ordered PtTe1.25S0.75, two-dimensional (2D) nanosheet | rSCAN (remark: doubtful) | ionization potential 5.06 eV
SnWO4 (I41md, no. 109) | r2SCAN | cell length a 6.656 Å | length of lattice vector c 6.502 Å
ZnSiO3 (C2/m) | SevenNet-0 (machine-learned potential) | atomic volume 9.8 Å3/atom; vs experimental value: ZnSiO3 (C2/c): volume 11.05 Å³/atom (diffraction)
ordered Ga0.5Al0.5Sb (Pmc21, no. 26) | SevenNet-l3i5 (machine-learned potential) | formation energy -0.15 eV atom⁻¹
InGaAlP3(010) surface (Imm2, no. 44), film thickness 9.9 Å | r2SCAN | E_vac − E_CBM 4.29 eV
ScGeBiTe4, neutral antisite germanium on the tellurium sublattice (next to 3 Bi and 3 Ge) in a sheet, 28-atom host supercell | LAK (remark: doubtful) | workfunction 6.03 eV
hexagonal diamond Si(11-20) surface (P63/mmc, no. 194), H-terminated 9.6 Å slab | PBE | E_vac − E_CBM 3.43 eV
baddeleyite-type TiO2 | PBE | theoretical electronic band gap 2.20 eV; vs experimental value: TiO2 (phase not stated): band gap 3.05 eV (at T above 800 K)
Be2SiGeAs4 (I-4, no. 82) | PET-OMat-S (machine-learned potential) | bulk modulus B_0 72 GPa
ordered CdS0.5Se0.5 (R-3m, no. 166), chlorine on the sulfur site, 14.3% Cl doping | PBE | density of states within about 0.4 eV of the Fermi energy 0.077 states/eV per atom
Au (Im-3m, no. 229) | PBE (remark: doubtful) | cell length a 3.302 Å | ρ 18.17 g/cm^3 | average nearest-neighbor distance 2.860 Å; vs experimental value: Au (fc cubic, Fm-3m): density 19.3 g/cm³ (293 K)
La4Sb3 (I-43d, no. 220), neutral interstitial lanthanum, lanthanum-rich, 28 atoms/cell | PET-OMat-S (machine-learned potential) | energy of formation 2.27 eV
SC16 AlAs, neutral vacant aluminum site, aluminum-rich, 32 atoms/cell | PET-OMAD-S+D3(BJ) (machine-learned potential) | energy of formation 2.62 eV
rock-salt KI(001) surface, film thickness 14.0 Å | SCAN | theoretical electronic band gap 4.70 eV; vs experimental value: bulk KI (rock salt, Fm-3m): band gap 6.34 eV (mostly low-temperature values)
Li4MgHg2Ge (R3m, no. 160), aluminum on the mercury site (8-fold site), 1-in-8 replacement | r2SCAN | density of states within about 0.4 eV of the Fermi energy 0.220 states/eV per atom
wurtzite CdS, gallium on the cadmium site, 1-in-18 replacement | r2SCAN | cell length a 4.157 Å | length of lattice vector c 6.784 Å | mean dopant-site bond length (CN = 4) 2.358 Å | ΔV/V (per-atom volumes) -0.351 %
In2Ga3AlAs6 (P3m1, no. 156), neutral copper interstitial, 36-atom host supercell | PBEsol | largest displacement magnitude among host-lattice atoms 0.151 Å
Tl2AlInSe4 (I-42m, no. 121) | PBEsol | atomic volume 26.1 Å3/atom
Tl3GeF7 (P4/mbm) | PBEsol | formation energy -2.12 eV atom⁻¹
ScGaAlN3(110) surface (I4mm, no. 107), film thickness 4.3 Å | PBEsol | ionization potential 4.16 eV
MnFe2Co(110) surface (P4mm, no. 99), film thickness 6.0 Å | PBE | average nearest-neighbor distance 2.415 Å | separation of the film's two opposite outermost atomic planes 4.238 Å | shortest interatomic distance 2.373 Å
LaSO(110) surface (Cmce, no. 64), film thickness 5.4 Å | revTPSS | ionization potential 3.97 eV
SnPbSi3Ge5 (Cm, no. 8) | PBE | atomic volume 25.3 Å3/atom
Sn3N4 (I-43d, no. 220) | optB88-vdW | atomic volume 15.2 Å3/atom
Ga6PAs5 (Cm), (010) surface, 12.1 Å film | PBE | E_vac − E_CBM 3.94 eV
TaSe2 (P63/mmc), sheet, 3 layers | r2SCAN | workfunction 5.55 eV; vs experimental value: TaSe2 (P63/mmc): work function 5.5 eV (film, 4 layers, in-situ ultraviolet photoemission)
CuTlSe2 (I-42d), (110) surface, 6.2 Å film | PBE+D3(BJ) | theoretical electronic band gap 0.24 eV
SnSiTe, two-dimensional (2D) nanosheet | PBEsol | cell length a 3.695 Å | geometric thickness (center to center of the outermost atoms) 7.808 Å
TaGe2 (P6222), (0001) surface, 11.3 Å film | optB88-vdW | theoretical electronic band gap 0.00 eV; vs experimental value: bulk TaGe2 (C40, P6222): band gap 0 eV (a metal, no gap)
Hf5C2N3 (C2/m, no. 12), phosphorus on the nitrogen site (site 2 of 2), 1-in-9 replacement | PBE | density of states within about 0.4 eV of the Fermi energy 0.251 states/eV per atom
Si2CO6 (C2, no. 5) | LDA | theoretical max. energy gap near E_F 6.267 eV | theoretical occupied-unoccupied gap 6.267 eV
CrAlO2Cl2 (Pmm2, no. 25) | r2SCAN | largest atomic spin magnetic moment 2.897 μB